Computed values

[RPBE] AuITe (P2₁/c, #14) (remark: it relaxed far from the starting structure): volume = 46.6 Å^3/atom [measured: volume = 32.36 Å³/atom (diffraction)]
[LDA] demicheleite-(Br) (bismuth sulfobromide): volume = 25.4 Å^3/atom [measured: volume = 26.00 Å³/atom (diffraction)]
[revTPSS] potassium metaborate (R3̄c, #167): volume = 14.7 Å^3/atom [measured: volume = 14.37 Å³/atom (diffraction)]
[r2SCAN0] C14 Laves phase HfMn₂: volume = 18.7 Å^3/atom [measured: volume = 14.79 Å³/atom (diffraction)]
[rev-vdW-DF2] 1T-nickel ditelluride: volume = 22.7 Å^3/atom [measured: volume = 22.94 Å³/atom (diffraction)]
[GGA-PBE] AgSe₂Tl (P3̄1m, #162): volume = 29.4 Å^3/atom [measured: volume = 28.01 Å³/atom (diffraction)]
[MS2] alpha-cesium chloride (Pm3̄m, #221): volume = 35.5 Å^3/atom [measured: volume = 34.84 Å³/atom (diffraction)]
[r²SCAN] ThSi2-type barium digermanide: volume = 28.2 Å^3/atom [measured: volume = 27.93 Å³/atom (diffraction)]
[r²SCAN] skutterudite CeP₁₂Ru₄: volume = 15.4 Å^3/atom
[RPBE] AlCNb₂ MAX phase (P6₃/mmc, #194): volume = 14.9 Å^3/atom
[LDA] BiO(IO3) (Pca21): volume = 14.0 Å^3/atom [measured: volume = 14.96 Å³/atom (296 K, diffraction)]
[revPBE] palladium thiophosphate (P3̄m1, #164) (remark: it relaxed far from the starting structure): volume = 42.8 Å^3/atom [measured: volume = 22.54 Å³/atom (diffraction)]
[r2SCAN+D3] tetragonal PbTiO3 (P4mm): volume = 12.7 Å^3/atom [measured: volume = 12.63 Å³/atom (diffraction)]
[r2SCAN+D4] LiBa4Ga5Se12 (P-421c): volume = 27.6 Å^3/atom [measured: volume = 27.35 Å³/atom (93 K, diffraction)]
[GGA-PBE] monoclinic thallium gallium diselenide (remark: it relaxed far from the starting structure): volume = 30.0 Å^3/atom [measured: volume = 28.00 Å³/atom (diffraction)]
[r2SCAN0] LiO₄Ti₂ spinel: volume = 10.6 Å^3/atom [measured: volume = 10.55 Å³/atom (diffraction)]
[revPBE+D3] Ba₂InSbSe₅ (Cmc2₁, #36): volume = 29.2 Å^3/atom [measured: volume = 29.56 Å³/atom (153 K, diffraction)]
[vdW-DF3-opt2] Ag₂KS₄Sb (I4̄2m, #121): volume = 24.8 Å^3/atom [measured: volume = 25.01 Å³/atom (diffraction)]
[GGA-PBE] spinel manganese ferrite: volume = 10.8 Å^3/atom [measured: volume = 10.96 Å³/atom (diffraction)]
[r2SCAN0] antifluorite potassium sulfide: volume = 33.7 Å^3/atom [measured: volume = 33.65 Å³/atom (diffraction)]
[revPBE+D3] stannite-type CZTSe: volume = 22.5 Å^3/atom [measured: volume = 22.93 Å³/atom (diffraction)]
[rVV10] wurtzite cadmium selenide: volume = 30.0 Å^3/atom [measured: volume = 28.05 Å³/atom (diffraction)]
[r²SCAN] LiGaSe2 (Pna21): volume = 23.5 Å^3/atom [measured: volume = 22.98 Å³/atom (diffraction)]
[HSE06+D3] PrPt₂ (Fd3̄m, #227): volume = 18.7 Å^3/atom [measured: volume = 19.09 Å³/atom (diffraction)]
[LDA] Hg₃S₄Tl₂ (C2/c, #15): volume = 23.6 Å^3/atom [measured: volume = 25.07 Å³/atom (293 K, diffraction)]
[HSE] hcp terbium (P6₃/mmc, #194): volume = 33.7 Å^3/atom [measured: volume = 32.13 Å³/atom (diffraction)]
[PET-OMATPES (a learned potential that was trained on r2SCAN), at its own relaxed structure and not DFT's] Fe₂MnSi (Fm3̄m, #225): volume = 10.7 Å^3/atom [measured: volume = 10.92 Å³/atom (diffraction)]
[HSE] thorium oxyselenide (P4/nmm, #129): volume = 19.0 Å^3/atom [measured: volume = 19.10 Å³/atom (diffraction)]
[r2SCANh] tungsten oxytetrafluoride (P1̄, #2): volume = 14.7 Å^3/atom [measured: WOF4 (C2/m): volume = 14.86 Å³/atom (diffraction)]
[HSE] lithium metasilicate (Cmc2₁, #36): volume = 9.8 Å^3/atom [measured: volume = 9.83 Å³/atom (298 K, diffraction)]
[BEEF-vdW] rock-salt europium sulfide: volume = 26.3 Å^3/atom [measured: volume = 26.58 Å³/atom (diffraction)]
[rVV10] Li₂O₆TeW (P2₁/c, #14): volume = 12.4 Å^3/atom [measured: volume = 12.21 Å³/atom (293 K, diffraction)]